DFT results

Experimentally, GaN (P63mc) has a volume of 11.52 Å³/atom (diffraction). PET-MAD-S 1.6+D3(BJ) (machine-learned potential) gives wurtzite GaN (P63mc) a V/N of 11.3 Å^3/atom.